Simulation summary

formula; symmetry; functional; volume per atom [A^3/atom]; lab value
orthorhombic Sc3ZrBi4; Cmmm; r²SCAN+rVV10; 26.6; -
Sr2RhPd3Sb4; P-4m2; DFT (r2SCAN); 23.2; -
orthorhombic Ta3NbW4; Pmmm; DFT (r2SCAN); 16.8; -
trigonal LaMgAg2Al2; P-3m1; DFT (r2SCAN); 21.6; -
tetragonal PbCdIn2Br6; P4mm; r²SCAN+rVV10; 36.4; -
orthorhombic IrCuGaAl; Cmme; DFT (r2SCAN); 13.4; -
tetragonal Co3Zn; P4/mmm; DFT (r2SCAN); 11.4; -
Tl2HfI5Br; I4mm; r²SCAN+rVV10; 38.9; -
orthorhombic BaSn4; Cmcm; DFT (r2SCAN); 30.7; -
tetragonal NbPd4Zn5; P4/mmm; DFT (r2SCAN); 14.3; -
monoclinic CaIrF6; C2/m; DFT (r2SCAN); 16.6; -
triclinic C2H7GdO8S; P-1; r²SCAN+rVV10; 9.1; volume 9.39 Å³/atom (293 K, diffraction)